{"compound": "GaAl2PSb2", "space_group": "Cm", "system": "(010) surface, 6.3 Å film", "method": "GGA-PBEsol", "remark": "doubtful: the gap is so narrow that the bands may be crossed or inverted", "calculated band gap [eV]": 0.02}
{"compound": "beta-mercury(II) sulfide", "experimental value": "HgS (F-43m): optical gap 0.54 eV (film, absorption edge from transmission and reflection)", "method": "HSE", "calculated widest gap near the Fermi level [eV]": 0.460, "calculated gap between filled and empty levels [eV]": 0.460}